| compound | space group | method | result | expt. |
|---|---|---|---|---|
| orthorhombic AgAu$_{3}$Sn | Cmcm | r2SCAN | ω$_{p}$ 5.77 eV; v$_{F}$,rms 9.34 ×10⁵ m/s; ρ$_{0λ}$ product 15.3 ×10⁻¹⁶ Ω m²; ħω_p,min 5.08 eV; maximum plasma energy ħω_p 6.46 eV; ρλ along the most favorable axis 12.3 ×10⁻¹⁶ Ω m² | - |
| orthorhombic Sr$_{3}$Pd$_{3}$Ga$_{2}$ | Cmcm | r2SCAN | formation energy from the elements -0.7 eV/atom | - |
| BaCaAuN | Cmcm | r2SCAN | conduction-band effective mass 0.50 m_0 | - |
| rhombohedral In$_{7}$Se$_{10}$ | R32 | r2SCAN+rVV10 shifted to the HSE06 gap | computed blueshift of the absorption onset from the bandgap 0.22 eV; absorption threshold for vertical transitions at α = 10 μm⁻¹ 3.05 eV; absorption coefficient at 589 nm from direct transitions 0.51 per μm; photovoltaic efficiency limit of a 0.5 μm film from direct optical transitions 17.5 % | - |
| monoclinic Ac$_{3}$Pt$_{4}$Si$_{2}$ | C2/m | r2SCAN | PDOS(E$_{F}$) of actinium 6d orbitals per eV per atom of Ac 0.53; PDOS(E$_{F}$) of actinium 5f orbitals per eV per atom of Ac 0.11; PDOS(E$_{F}$) of platinum 5d orbitals per eV per atom of Pt 0.25; PDOS(E$_{F}$) of silicon 3p orbitals per eV per atom of Si 0.65 | - |
| monoclinic CoSn | C2/m | r2SCAN | computed electronic band gap E$_{g}$ with SOC included 0.00 eV | CoSn (P6/mmm): band gap = 0 eV (metallic, no gap) |
| trigonal CsLaSnI$_{6}$ | P312 | r2SCAN+rVV10 shifted to the HSE06 gap | RI at 589 nm (polarization ⊥ c) 2.17; refractive index for 589 nm light polarised parallel to the c-axis 2.11 | - |
| tetragonal YbPO$_{4}$ (ytterbium(III) phosphate) | I4$_{1}$/a | r2SCAN | magnetic moment on the ytterbium atom 0.95 μ_B | - |
| orthorhombic Sc$_{3}$TaN$_{4}$ | Cmmm | r2SCAN | PDOS(E$_{F}$) of scandium 3d orbitals per eV per atom of Sc 0.25; PDOS(E$_{F}$) of tantalum 5d orbitals per eV per atom of Ta 0.57; PDOS(E$_{F}$) of nitrogen 2p orbitals per eV per atom of N 0.079 | - |
| Ag2AlGeS4 | I-4 | r2SCAN | density of states effective mass for electrons 3.9 m_0; 300 K effective density of conduction-band states N$_{C}$ 1.9e+20 cm^-3; energy separation to the next conduction band of the same spin 1.29 eV; effective mass of a hole (m*$_{h}$) 2.0 m_0; density-of-states mass m$_{d}$* for holes 2.8 m_0; N$_{V}$ (300 K) 1.2e+20 cm^-3 | - |
| triclinic Y$_{4}$Hf$_{3}$O$_{12}$ | P-1 | r2SCAN | cohesive energy E$_{c}$ including the spin-orbit interaction 7.47 eV/atom | - |
| Ba(OH)2 | P21/c | r2SCAN | elastic constant C$_{11}$ 80.6 GPa; elastic constant C$_{12}$ 31.4 GPa; elastic constant C$_{13}$ 35.4 GPa; elastic constant C$_{22}$ 75.9 GPa; elastic constant C$_{23}$ 31.9 GPa; elastic constant C$_{33}$ 78.4 GPa | - |
| hexagonal RbAlSiO$_{4}$ | P6$_{3}$ | r2SCAN | formation energy from the elements -3.0 eV/atom | - |
| orthorhombic K$_{2}$SnAs$_{2}$ | Ibam | r2SCAN+rVV10 | c-axis hole effective mass 0.81 m_0; b-axis hole mass m$_{h}$,b 2.4 m_0; a-axis hole mass m$_{h}$,a 12 m_0 | - |
| monoclinic C$_{6}$H$_{6}$CaCl$_{2}$N$_{2}$O | Pc | r2SCAN+rVV10 | m$_{e}$* at 2° from the ab-plane normal 1.6 m_0; electron m* at 2° relative to the a axis 3.3 m_0; electron effective mass along [010] 12 m_0 | - |
| hexagonal Dy$_{12}$Re$_{5}$C$_{15}$ | P-62m | r2SCAN | NN C–C separation 1.35 Å; nearest-neighbour Re–C distance 1.89 Å; nearest-neighbour Dy–C distance 2.34 Å | - |